compound; symmetry; case; lab value; method; remark; result
SrTeO4 (001) surface; No. 13; 10.6 Å thick; -; DFT-LDA; -; calculated smallest direct gap 2.093 eV
Rb2PdCl3I (110) surface; No. 38; 4.1 Å thick; -; WC; -; ionization energy 5.5 eV
TiNb2Co8Al; No. 42; -; -; GGA-PBEsol; doubtful: the average over energy may be far from the value at the Fermi level itself, and can even change the other way; density of states within about 0.4 eV of the Fermi level 0.909 states/eV per atom
YCoAl2; -; thin (001)-oriented layer, approximately 14 Å thick, with Ge on the outermost Al sites; -; HSE; -; density of states within about 0.2 eV of the Fermi level 0.448 states/eV per atom
chalcopyrite AgGaSe2; -; Cu-on-Ga substitution (Cu_Ga), sublattice concentration 1/8; -; r²SCAN; doubtful: the moment doesn't fit the electron count, so bands are partly filled on this k-mesh; "net spin moment of the cell 1.192 μB; largest spin moment on one atom 0.206 μB"
TiIrAl2; No. 119; -; -; MS-B86bl; doubtful: it includes the strain energy of another functional's geometry; formation energy -0.7 eV/atom
NbNi4Al5; No. 123; -; -; r2SCAN+rVV10; -; volume 13 Å³/atom
KNa2P; Fm-3m; (110) surface, 5.1 Å film; -; HSE; -; surface energy 0.3 J/m2
SrPdMnGe2; I-4m2; -; -; HISS; -; net magnetic moment 0.8 μB/atom
Ba2As (110) surface; No. 225; 13.6 Å thick; -; HSE; doubtful: it includes the strain energy of another functional's geometry; surface energy 0.4 J/m2
L12 MnNi3; -; -; volume 11.60 Å³/atom (diffraction); PET-OMat-S (machine-learned potential); -; volume 11 Å³/atom
CdSiN2; Pna21; C substituting for N (site 2 of 2), 1 in 16; -; vdW-DF2; -; "net spin moment of the cell 1 μB; largest spin moment on one atom 0.416 μB"
Ca2FeSbO6; No. 14; neutral Ca-site vacancy (V_Ca), 40-atom cell, μ_i = μ_i(pure element); -; r²SCAN; not the ground state; formation energy 8.9 eV
Cs2NiCl5; No. 107; -; -; DFT-LDA; -; "hole mass (harmonic mean over directions) 2.134 m_e; largest spin moment on one atom 0.653 μB"
ScRhZn4; No. 216; neutral Sc antisite on the Rh site (Sc_Rh), 24 atoms/cell; -; TASK; doubtful; "net spin moment of the cell 0.370 μB; largest spin moment on one atom 0.091 μB"
YAuBi2; No. 123; neutral Bi-site vacancy (V_Bi), 32 atoms/cell; -; r²SCAN; -; "mean outward shift of the defect site's first shell of neighbours -0.134 Å; largest shift of a host atom 0.418 Å"
TiWCu; No. 129; -; -; GGA-PBEsol; -; bulk modulus 198 GPa
Pd3NiSe8; C2/m; -; -; rVV10; -; bulk modulus 62 GPa
ScHf3Ir12; P4/mmm; neutral Ir vacancy (site 1 of 5), 32-atom cell, from the pure elements; -; MACE-MPA-0 (machine-learned potential); -; formation energy 2.5 eV
RuIr (10-10) surface; No. 164; 4.7 Å thick; -; WC; doubtful: it includes the strain energy of another functional's geometry; surface energy 2.9 J/m2
Zr6CuGe2; P-62m; -; -; PBEsol+DMFT; -; calculated band gap 0.0 eV
fluorite PaO2 (110) surface; -; 3.8 Å thick; -; HSE; -; calculated band gap 0.0 eV
HfTaMn2 (110) surface; No. 123; 6.5 Å thick; -; r²SCAN; doubtful; work function 4.4 eV
chalcopyrite MgGeP2; -; Cd-on-Ge substitution (Cd_Ge), sublattice concentration 1/8; -; HSE; doubtful: it includes the strain energy of another functional's geometry; substitution energy 2.6 eV
Zr2IrCo; No. 63; -; -; HSE; -; density of states within about 0.4 eV of the Fermi level 0.347 states/eV per atom
NbW2Mo3 (010) surface; No. 65; 4.7 Å thick; -; GGA-PBEsol; -; work function 4.1 eV
Y4InGa3Al8; I4/mmm; -; -; GGA-PBEsol; -; bulk modulus 77 GPa
Ti3FeN; Cmcm; -; -; GGA-PBEsol; -; elastic Debye temperature 609.3 K
rock-salt InSe (001) surface; No. 225; 14.5 Å thick; -; r²SCAN; -; "mean distance to the nearest neighbour 2.910 Å; distance between the film's outermost nuclei 11.98 Å; shortest distance between two atoms 2.876 Å"
PdNi; No. 12; -; -; GGA-PBEsol; -; "density of states within about 0.2 eV of the Fermi level 1.532 states/eV per atom; mean Fermi velocity 2.353 10⁵ m/s; spin polarisation near the Fermi level -77.10 %; largest spin moment on one atom 0.784 μB"
NbNiAl2 (100) surface; No. 119; 5.7 Å thick; -; MS1; doubtful: it includes the strain energy of another functional's geometry; surface energy 2.0 J/m2
A15 Nb3Sn; -; -; -; r²SCAN; -; density of states within about 0.4 eV of the Fermi level 1.105 states/eV per atom